DFT results

| Formula | Space group | Case | Method | Remark | Result | expt. |
|---|---|---|---|---|---|---|
| K2TeBrCl5 | I4mm | +2.4% uniaxial strain along [100], other dimensions held | r2SCAN | - | nearest-neighbor distance averaged over all atoms 2.800 Å; shortest Br–neighbor distance in the first coordination shell 2.696 Å; longest center-to-vertex distance in the Br coordination polyhedron 2.696 Å | - |
| CdGaPSe | R3m | - | vdW-DF2 | - | G_H 23.89 GPa; modulus of elasticity (Hill average) 60.88 GPa; elastic stiffness constant C11 76.12 GPa; elastic stiffness constant C12 25.12 GPa; elastic stiffness constant C13 25.89 GPa; elastic stiffness constant C33 102.1 GPa | - |
| ordered Hf0.5Ti0.5NiCuIn | #82 | - | MACE-MPA-0 (machine-learned potential) | - | average volume per atom 16.1 A^3/atom | - |
| TiGaCl6 | #148 | - | HSE06 | - | calculated band-gap energy 0.00 eV | - |
| PbGeSeO6 | P312 | +1.5% uniaxial strain along [0001] | PBEsol | - | strain energy 1.077 meV/atom; σ_uniaxial (tensile > 0) 1.802 GPa | - |
| PdPt3Se8 | R-3 | +2.4% biaxial strain in the (0001) plane | HSE06 | doubtful: the cells may differ in a second way, such as a distortion that only some of them made, so their differences needn't come from the stated change | D(E) averaged from about 0.4 eV below to about 0.4 eV above E_F 0.435 states/eV per atom; strain energy 3.535 meV/atom; mean in-plane stress σ_∥ (positive = tensile) 1.121 GPa | - |
| BaAu2 | #191 | with the lattice vectors of BaGe2 | HSE06 | - | D(E) averaged from about 0.2 eV below to about 0.2 eV above E_F 0.426 states/eV per atom; elastic stiffness constant C11 120.6 GPa; elastic stiffness constant C12 135.8 GPa; elastic stiffness constant C13 37.21 GPa; elastic stiffness constant C33 58.23 GPa; elastic stiffness constant C44 12.10 GPa | - |
| ScAsRu2O6 | #12 | - | r2SCAN | - | mass density 6.229 g/cc; nearest-neighbor distance averaged over all atoms 2.027 Å; length of lattice vector a 4.817 Å; cell parameter along the b axis 6.149 Å; c-axis lattice parameter 7.609 Å; lattice angle β of the conventional cell 98.47 deg | - |
| Zn3STe2 | #1 | - | WC | - | electron band mass 0.08 m_e | - |
| PbSn2S3 | #164 | with the lattice vectors of PbSn2Se3 | PBEsol | without LO-TO splitting | highest-frequency Γ mode without LO–TO splitting 207 cm^-1 | - |
| Mo10B4AsP | I422 | - | HSE06 | - | D(E) averaged from about 0.4 eV below to about 0.4 eV above E_F 0.518 states/eV per atom | - |
| Co2PtAl3 | P4/mmm | - | PBEsol | - | average volume per atom 12.4 A^3/atom | - |
| TiTa4Fe5 | #123 | - | PBEsol | - | elastic stiffness constant C13 173.9 GPa; elastic stiffness constant C33 358.4 GPa; elastic stiffness constant C44 70.50 GPa; largest atomic spin magnetic moment 1.130 Bohr magnetons; ν (Hill average) 0.351; polycrystalline P-wave velocity 5.105 km s⁻¹ | - |
| Cr2NbWN4 | #156 | (0001) in-plane biaxial strain of +1.6% | r2SCAN | doubtful | strain energy 8.807 meV/atom | - |
| Cs2CdPbO4 | P-1 | - | HSE06 | doubtful: it includes the strain energy of another functional's geometry | total-energy difference E − E(ordered P2/m) -4.739 meV/atom | - |
| C7H8N4S | #4 | - | rVV10 | - | calculated band-gap energy 2.43 eV | - |
| WN2 | R-3m | - | BEEF-vdW | - | bulk modulus B 302 GPa | - |
| LuBiO4 | #14 | +1% strain along the [001] axis, no transverse cell relaxation | PBE0 | - | calculated band-gap energy 3.09 eV | - |
| La2ScAlO6 | #12 | - | SevenNet-0+D3(BJ) (machine-learned potential) | - | lowest optical phonon frequency at Γ (imaginary shown as negative) 63.30 cm^-1 | - |
| Rb2GeCl4 | C2/m | - | HSE06 | - | calculated direct gap E_g,dir 3.943 eV | - |
| ZnRhSi2 | #129 | uniaxial [010] strain of +1.5% | PET-OMAD-S (machine-learned potential) | - | strain energy 0.036 meV/atom; σ_uniaxial (tensile > 0) 0.078 GPa | - |
| ordered PbTe0.5Se0.5 | #123 | - | LDA | doubtful | ⟨v_F⟩ 4.523 10⁵ m/s | - |
| zinc sulfide | #186 | at 10 gigapascals | Stillinger-Weber (force field) | - | average volume per atom 18.4 A^3/atom | ZnS (16-layer polytype, P63mc) at ambient pressure: volume = 19.78 Å³/atom (diffraction) |
| FeCo2Ga | P4/mmm | - | PBEsol | - | average volume per atom 11.2 A^3/atom | FeCo2Ga (Fm-3m): volume = 11.80 Å³/atom (diffraction) |
| Sn5C4O | #71 | - | PBEsol | - | average volume per atom 13.7 A^3/atom | - |
| rock-salt MgSe | Fm-3m | at 2 GPa | r2SCAN | - | length of lattice vector a 5.413 Å; mass density 4.325 g/cc; nearest-neighbor distance averaged over all atoms 2.706 Å; average nearest-neighbor distance at the 6-coordinate Mg site 2.706 Å | MgSe (rock salt, Fm-3m) at ambient pressure: density = 4.21 g/cm³; MgSe (rock-salt, Fm-3m) at ambient pressure: a = 5.45 Å (298 K) |
| OsReO6 | - | sheet, +3.2% biaxial strain in its plane | PBEsol | - | D(E) averaged from about 0.2 eV below to about 0.2 eV above E_F 0.429 states/eV per atom; spin polarisation near the Fermi level 13.41 %; largest atomic spin magnetic moment 0.558 Bohr magnetons; mean in-plane 2D stress (positive = tensile) 9.661 N/m | - |
| Y3InN2 | #194 | at 16 gigapascals | r2SCAN | - | average volume per atom 16.9 A^3/atom | - |
| LuTiZr6 | #187 | - | PBEsol | - | average volume per atom 22.2 A^3/atom | - |
| CoIn2 | #70 | at 10 gigapascals | PBEsol | - | D(E) averaged from about 0.4 eV below to about 0.4 eV above E_F 0.864 states/eV per atom | - |
| Ga3AsBi2 | #123 | with the lattice vectors of Ga3PBi2 | SCAN | - | D(E) averaged from about 0.2 eV below to about 0.2 eV above E_F 0.445 states/eV per atom | - |
| Zr2Hf2C3N | R-3m | - | r2SCAN | - | mass density 9.745 g/cc; nearest-neighbor distance averaged over all atoms 2.289 Å; length of lattice vector a 3.287 Å; c-axis lattice parameter 32.20 Å; average nearest-neighbor distance at the 6-coordinate Hf site 2.295 Å | - |